[rev-vdW-DF2] Sc2GeSb2Se7 (P-3m1): volume = 25.3 Å³/atom
[PBE+D2] Al2ScInN4 (I-4m2): volume = 10.4 Å³/atom
[r2SCAN meta-GGA] orthorhombic Ta₃ZrC₄ (Cmmm, no. 65): volume = 11.6 Å³/atom
[r2SCAN meta-GGA] zinc-blende titanium(IV) carbide: volume = 13.2 Å³/atom; vs measured: TiC (Fm-3m): volume = 10.13 Å³/atom (diffraction)
[DFT-LDA] NaCl-type lithium fluoride: volume = 7.5 Å³/atom; vs measured: volume = 8.17 Å³/atom (diffraction)
[DFT (PBEsol)] orthorhombic SnTiO₃ (Amm2, no. 38): volume = 12.4 Å³/atom
[PET-OMat-S (machine-learned potential)] trigonal InGaN₂ (P3m1, no. 156), biaxial ε_∥ = +2%, (101̄0) plane: volume = 14.3 Å³/atom
[GFN1-xTB (tight binding)] 2H-tungsten(IV) sulfide (P6₃/mmc, no. 194), external pressure of 0.5 GPa: volume = 16.9 Å³/atom; vs measured: WS2 (P63/mmc) at ambient pressure: volume = 17.68 Å³/atom (diffraction)
[SevenNet-l3i5+D3(BJ) (machine-learned potential)] tetragonal KNaFeF₄ (I4mm, no. 107), under uniaxial strain of +1% in the [001] direction: volume = 15.3 Å³/atom
[DFT (PBE)] hexagonal NbFe₆Ge₆ (P6/mmm, no. 191), in the ferromagnetic phase: volume = 13.6 Å³/atom; vs measured: NbFe6Ge6 (P6/mmm): volume = 13.40 Å³/atom (diffraction)
[SevenNet-0 (machine-learned potential)] monoclinic Mg₅Cd₂O₇ (C2/m, no. 12): volume = 10.9 Å³/atom
[rev-vdW-DF2] hexagonal NbW₃S₈ (P6̄m2, no. 187): volume = 18.2 Å³/atom
[PET-OMat-S (machine-learned potential)] monoclinic Ga₂AlInAsBi₃ (Cm, no. 8), under uniaxial strain of -1% in the [010] direction: volume = 32.4 Å³/atom
[PBE+D3] rhombohedral KO₃Br (R3m, no. 160), biaxial ε_∥ = -2%, (0001) plane: volume = 17.3 Å³/atom; vs measured: unstrained KO3Br (R3m): volume = 16.95 Å³/atom (diffraction)
[PET-OMat-S+D3(BJ) (machine-learned potential)] orthorhombic diantimony triselenide (Pnma, no. 62), under uniaxial strain of -1.5% in the [001] direction: volume = 26.2 Å³/atom; vs measured: unstrained Sb2Se3 (Pnma): volume = 27.09 Å³/atom (diffraction)
[DFT (PBE)] cubic zirconium(IV) oxide, external pressure of 6 GPa: volume = 10.9 Å³/atom; vs measured: ZrO2 (Fm-3m) at ambient pressure: volume = 10.99 Å³/atom (diffraction)
[MACE-MPA-0 (machine-learned potential)] hexagonal Ni₂Sn (P6₃/mmc, no. 194), external pressure of 10 GPa: volume = 13.2 Å³/atom
[DFT (PBEsol)] rhombohedral indium gallium zinc oxide (R3m, no. 160): volume = 11.6 Å³/atom
[revPBE] CaAl2Si2-type BaCd₂As₂: volume = 29.1 Å³/atom
[SevenNet-0 (machine-learned potential)] hexagonal GeHfO₄ (P6̄m2, no. 187): volume = 25.6 Å³/atom; vs measured: GeHfO4 (I41/a): volume = 10.34 Å³/atom (diffraction)
[PET-MAD-S 1.6 (machine-learned potential)] tetragonal Sn₂ZnH₆ (I4/mmm, no. 139): volume = 10.9 Å³/atom
[PET-OMAD-S (machine-learned potential)] willemite-II Si3N4 (I-43d): volume = 9.6 Å³/atom; vs measured: Si3N4 (P63/m): volume = 10.39 Å³/atom (150 K, diffraction)
[DFT (PBEsol)] orthorhombic Ti₂NbMoAl₁₂ (Pmmm, no. 47), biaxial ε_∥ = -0.5%, (100) plane: volume = 15.3 Å³/atom
[PBE+D3(BJ)] monoclinic In₂GaSe₂S (Cm, no. 8), biaxial ε_∥ = +1.6%, (100) plane: volume = 27.3 Å³/atom